Computed values

Experimentally, CaTiO3 (Pnma) has an electronic permittivity of 6 (from n squared). With DFT-r2SCAN, we obtain for orthorhombic calcium titanate a r2SCAN-calculated ε_inf of 5.64.
With DFT-r2SCAN, we obtain for K1 Nb1 O6 W1 (space group P3, #143) a r2SCAN-calculated ε_inf of 3.55.
Calculations on lead bromochloride (space group Pnma, #62) with DFT-r2SCAN yield a r2SCAN-calculated ε_inf of 5.43.
Calculations on BaTiWO6 (space group P6322) with DFT-r2SCAN yield a r2SCAN-calculated ε_inf of 4.18.
With DFT-r2SCAN, we obtain for Cs2CaBr4 (space group P4/mmm) a r2SCAN-calculated ε_inf of 2.69.
Calculations on Rb2AgAuC4 (space group I4/mmm) with DFT-r2SCAN yield a r2SCAN-calculated ε_inf of 3.40.
Calculations on vacancy-ordered double perovskite cesium hafnium bromide with DFT-r2SCAN yield a r2SCAN-calculated ε_inf of 3.19.
With DFT-r2SCAN, we obtain for As4 Cl1 Cs1 O6 (space group R3m, #160) a r2SCAN-calculated ε_inf of 3.28.
With DFT-r2SCAN, we obtain for H2 Li1 Na1 O8 S2 (space group P1, #1) a r2SCAN-calculated ε_inf of 2.22.
Calculations on BBO (space group P212121, #19) with DFT-r2SCAN yield a r2SCAN-calculated ε_inf of 2.87.
Calculations on Ba2 Ca1 O6 U1 (space group Fm-3m, #225) with DFT-r2SCAN yield a r2SCAN-calculated ε_inf of 3.96.
Calculations on NaH2BCO5 (space group P21, #4) with DFT-r2SCAN yield a r2SCAN-calculated ε_inf of 2.35.
With DFT-r2SCAN, we obtain for Al1 Na1 S2 (space group R-3m, #166) a r2SCAN-calculated ε_inf of 4.76.
With DFT-r2SCAN, we obtain for strontianite (strontium carbonate) (space group Pnma, #62) a r2SCAN-calculated ε_inf of 2.67.
Calculations on Ba1 Cu2 Se4 Th1 (space group C2/m, #12) with DFT-r2SCAN yield a r2SCAN-calculated ε_inf of 7.07.
Calculations on C2 Mg1 O6 Pb1 (space group R-3, #148) with DFT-r2SCAN yield a r2SCAN-calculated ε_inf of 3.27.
With DFT-r2SCAN, we obtain for Br4 Li1 Sc1 (space group P2/c, #13) a r2SCAN-calculated ε_inf of 3.86.
Calculations on Ba2 O2 Pt1 (space group I4/mmm, #139) with DFT-r2SCAN yield a r2SCAN-calculated ε_inf of 6.81.
Calculations on RbAlCl4 (space group Pnma) with DFT-r2SCAN yield a r2SCAN-calculated ε_inf of 2.36.
With DFT-r2SCAN, we obtain for Cu2 Mg1 Si1 Te4 (space group I-42m, #121) a r2SCAN-calculated ε_inf of 9.03.
Calculations on H5 K3 Mg1 (space group I4/mcm, #140) with DFT-r2SCAN yield a r2SCAN-calculated ε_inf of 2.71.
Calculations on Ag1 K1 Te1 (space group P4/nmm, #129) with DFT-r2SCAN yield a r2SCAN-calculated ε_inf of 5.97.
Calculations on Br5 Cu4 Rb1 (space group F-43m, #216) with DFT-r2SCAN yield a r2SCAN-calculated ε_inf of 4.03.
Experiment gives ZnIn2Se4 (I-4) an electronic permittivity of 6.84 (film, nanostructure, transmittance and reflectance). Calculations on defect chalcopyrite zinc indium selenide with DFT-r2SCAN yield a r2SCAN-calculated ε_inf of 6.88.